DFT results

We ran r²SCAN+rVV10 with HSE06 band edges on R-3m GeSb2Te4(0001) on Immm K2PtS2(013) and found that its band offset VBM(GeSb₂Te₄) − VBM(K₂PtS₂) is 0.671 eV and its band offset CBM(GeSb₂Te₄) − CBM(K₂PtS₂) is -1.51 eV.
When Fm-3m Al(110) on P-31m Li2ZrF6(10-10) is calculated with r²SCAN+rVV10 with HSE06 band edges (remark: this method failed a lab check: a barrier's change between two metals on one substrate), the φBn is 2.21 eV and the φBp is 6.77 eV.
When the PtSeS/WS₂ vdW heterojunction is calculated with r²SCAN+rVV10 with HSE06 band edges (remark: this method failed a lab check: barrier for holes), the band offset VBM(WS₂) − VBM(PtSeS) is 0.838 eV.
We ran r²SCAN+rVV10 on trigonal La₂O₃(0001) on a tetragonal TeO₂(110) substrate and found that its W_sep is 0.526 J m-2, its shortest distance across the interface is 2.28 angstrom and its interfacial dipole energy is 0.0811 eV.
We ran r²SCAN+rVV10 with HSE06 band edges on the α-Li₂O(111)/orthorhombic LaBO₃(011) heterojunction and found that its band offset VBM(Li₂O) − VBM(LaBO₃) is 0.700 eV and its band offset CBM(Li₂O) − CBM(LaBO₃) is 0.633 eV.
We ran r²SCAN+rVV10 with HSE06 band edges on tetragonal Ta₂Ni(110) on top of tetragonal SnO₂(101) (remark: this method failed a lab check: a barrier's change between two metals on one substrate) and found that its φBn is -0.370 eV and its φBp is 3.22 eV.
We ran DFT-r2SCAN on the (331) surface of TiNi6Si (Fm-3m) (no spin) and found that its surface energy per unit area is 2.51 J m-2.
We ran DFT-r2SCAN on Sr₃Cu₂Sc₂O₅S₂ (I4/mmm, No. 139) and found that its mean atomic volume is 15.3 Å³ per atom. Measurements on it find a volume of 15.42 Å³/atom (diffraction).
When face-centered cubic Pt(111) on a trigonal SiO₂(011̄1) substrate is calculated with r²SCAN+rVV10 (remark: this method failed a lab check: work of separation), the W_sep is 1.13 J m-2.
We ran r²SCAN+rVV10 with HSE06 band edges on the MoSeTe/MoSi₂N₄ vdW heterojunction and found that its band offset CBM(MoSeTe) − CBM(MoSi₂N₄) is 0.230 eV.
We ran r²SCAN+rVV10 with HSE06 band edges on Cmce BaB2Se6(001) on P4mm BaTiO3(110) and found that its band offset VBM(BaB₂Se₆) − VBM(BaTiO₃) is 1.81 eV and its band offset CBM(BaB₂Se₆) − CBM(BaTiO₃) is 1.11 eV.
We ran r²SCAN+rVV10 on cubic NaCl(100) on an orthorhombic Bi₂TeO₆(010) substrate and found that its W_sep is 0.687 J m-2, its shortest distance across the interface is 2.30 angstrom and its interfacial dipole energy is -1.40 eV.
When Ga0.75Al0.25N/Ga0.8125In0.1875N, strained to Ga0.75Al0.25N (101̄0) is calculated with HSE06+SOC, the band offset CBM(In₀.₁₈₇₅Ga₀.₈₁₂₅N) − CBM(Al₀.₂₅Ga₀.₇₅N) is -0.774 eV and the theoretical bandgap of Ga0.75Al0.25N is 3.78 eV.
We ran DFT (LDA) on PaNi₂OsBe₂ (Cmmm, No. 65) and found that its shear modulus G is 92 GPa and its tensile modulus is 241 GPa.
We ran r²SCAN+rVV10 with HSE06's edges on Nb3N2 (R-3c) (partner: GaN(10-10)) and found that its electron barrier height Φe of the Schottky contact to GaN(101̄0), calculated with r2SCAN+rVV10 and HSE06 band-edge positions is 1.60 eV and its hole Schottky barrier in contact with GaN(101̄0) from r2SCAN+rVV10 using HSE06 band edges is 1.65 eV.
We ran r²SCAN+rVV10 with HSE06 band edges on the α-Li₃N(101̄0)/cubic RbH(100) heterojunction and found that its band offset VBM(Li₃N) − VBM(RbH) is 1.80 eV and its band offset CBM(Li₃N) − CBM(RbH) is -0.0915 eV.
We ran r²SCAN+rVV10 on cubic RuAl(100) on a B1 MgO(100) substrate, coincidence cell 2 (remark: this method failed a lab check: work of separation) and found that its W_sep is 1.61 J m-2.
When C2/c Pd5B2(201) on P42/mnm SnO2(101), fit 4 is calculated with r²SCAN+rVV10, the shortest distance across the interface is 1.33 angstrom and the interfacial dipole energy is -0.949 eV.
We ran r²SCAN+rVV10 on a V(110)/rock salt-structured TiC(110) stack and found that its metal–substrate distance is 1.23 angstrom.
We ran r²SCAN+rVV10 on cubic CdSe(110) on a tetragonal Bi₂O₂Te(103) substrate and found that its W_sep is 0.636 J m-2, its shortest distance across the interface is 2.26 angstrom and its interfacial dipole energy is 0.689 eV.
When P42/mnm MgF2(100) on R-3m Sr3V2O8(01-12) is calculated with r²SCAN+rVV10, the W_sep is 0.927 J m-2, the shortest distance across the interface is 2.01 angstrom and the interfacial dipole energy is 0.889 eV.
We ran DFT-HSE06 on ordered InBr₀.₅Cl₀.₅ (Pmc2₁, No. 26) and found that its HSE06 hole DOS mass is 0.80 m_e, its p-type Fermi surface complexity factor calculated with the HSE06 hybrid functional is 1.7, its HSE06 hole effective mass along the lightest direction is 0.37 m_e, its largest principal hole effective mass (HSE06) is 3.34 m_e, its min[E_VB1(k) − E_VB2(k)] for the top two valence bands near the VBM (HSE06) is 0.35 eV and its assured hole complexity factor calculated with the HSE06 hybrid functional is 1.7.
We ran r²SCAN+rVV10 on monoclinic Al₂O₃(100) on a cubic AlAs(100) substrate and found that its W_sep is 0.714 J m-2, its shortest distance across the interface is 1.90 angstrom and its interfacial dipole energy is -1.61 eV.
When B2 NdCd(100) on a cubic BaO(100) substrate is calculated with r²SCAN+rVV10 (remark: this method failed a lab check: work of separation), the W_sep is 1.50 J m-2.